Computed values

Pb2Cd2S3Te (space group Pm) was studied in LDA, where its formation energy equals -0.45 eV atom⁻¹.
Ca2IrH5 (space group I4mm) was studied in r²SCAN+rVV10 (remark: doubtful: it includes the strain energy of another functional's geometry), where its formation energy equals -0.73 eV atom⁻¹.
Ru2Rh4InGa5 (space group I4/mmm) was studied in r2SCAN, where its formation energy equals -0.57 eV atom⁻¹.
BaCuZnAl (space group R3m) was studied in SevenNet-0 (machine-learned potential), where its formation energy equals -0.24 eV atom⁻¹.
Bi2OS2 (space group P4/nmm) was studied in optB88-vdW, where its formation energy equals -0.86 eV atom⁻¹.
Ca2MgCrO6 (space group I4/m) was studied in OFR2 (remark: doubtful: it includes the strain energy of another functional's geometry), where its formation energy equals -2.46 eV atom⁻¹.
InPS3 (space group Cmc21) was studied in rVV10, where its formation energy equals -0.37 eV atom⁻¹.
Eu2Co4AsP3 (space group Amm2) was studied in PET-OMat-S (machine-learned potential) (remark: doubtful: it relaxed to a cell whose proportions differ from the given one's by over 8%), where its formation energy equals -0.86 eV atom⁻¹.
Within TM, Ca2Si3GeO10 (space group P-1) (remark: doubtful: it includes the strain energy of another functional's geometry) is found to have a formation energy of -2.82 eV atom⁻¹.
K2NaOI (space group P4/mmm) was studied in HSE06, where its formation energy equals -1.31 eV atom⁻¹.
Ca2MnTeO6 (space group Fm-3m) was studied in r2SCAN (remark: not the ground state), where its formation energy equals -2.20 eV atom⁻¹.
Within LDA, SrAlF6 (space group Fm-3m) is found to have a formation energy of -3.46 eV atom⁻¹.
Within r2SCAN, Mg5Hg2S6Se (space group Imm2) is found to have a formation energy of -1.23 eV atom⁻¹.
BaMgF2 (space group R-3m) was studied in HSE06 (remark: doubtful: it includes the strain energy of another functional's geometry), where its formation energy equals -2.76 eV atom⁻¹.
Within PBEsol, BaSnO3 (space group Cmcm) is found to have a formation energy of -2.18 eV atom⁻¹.
HfV2WN4 (space group Pmm2) was studied in MS-B86bl (remark: doubtful: it includes the strain energy of another functional's geometry), where its formation energy equals -0.85 eV atom⁻¹.
Rh3Al (space group I4/mmm) was studied in PBEsol, where its formation energy equals -0.48 eV atom⁻¹.
Within r2SCAN, In2Ga3P2Bi3 (space group R3m) is found to have a formation energy of -0.09 eV atom⁻¹.
Within LAK, Ag2CdSiS2Se2 (space group Fmm2) (remark: doubtful: it includes the strain energy of another functional's geometry) is found to have a formation energy of -0.56 eV atom⁻¹.
Experiment gives SnO2 (tetragonal, P42/mnm) a formation enthalpy of -580.7 kJ/mol (298 K). fluorite-type SnO2 was studied in PBEsol, where its formation energy equals -1.51 eV atom⁻¹.
TaAlN (space group P4/nmm) was studied in LDA, where its formation energy equals -0.83 eV atom⁻¹.
MgCd3Te4 (space group I-42m) was studied in r2SCAN, where its formation energy equals -0.69 eV atom⁻¹.
Sc2ZrSe4 (space group Cmmm) was studied in PBEsol, where its formation energy equals -1.64 eV atom⁻¹.
Within r²SCAN+SOC, K2Cd2SSe2 (space group C2/m) (remark: doubtful: it includes the strain energy of another functional's geometry) is found to have a formation energy of -1.08 eV atom⁻¹.
Within r2SCAN, MgHg4Se2Te3 (space group R3m) is found to have a formation energy of -0.38 eV atom⁻¹.
Within r2SCAN, Hf3Zr (space group Pm-3m) is found to have a formation energy of 0.08 eV atom⁻¹.
Within PET-OMat-S (machine-learned potential), In2AlP2N (space group Cm) is found to have a formation energy of -0.31 eV atom⁻¹.
Within rSCAN, Ta2Mo3Ni (space group R-3m) (remark: doubtful: it includes the strain energy of another functional's geometry) is found to have a formation energy of 0.01 eV atom⁻¹.
As measured, RuAl (Pm-3m) has a formation enthalpy of -124 kJ/mol (give or take 0.017, by direct synthesis calorimetry). Within HSE06, RuAl (space group P4/mmm) (remark: doubtful: it includes the strain energy of another functional's geometry) is found to have a formation energy of -0.81 eV atom⁻¹.
Ti3Te (space group P63/mmc) was studied in PBEsol, where its formation energy equals -0.33 eV atom⁻¹.
Within PBEsol, Ta2ZrWC2 (space group P3m1) is found to have a formation energy of -0.52 eV atom⁻¹.
TaVSiC3 (space group P3m1) was studied in HSE06, where its formation energy equals 0.00 eV atom⁻¹.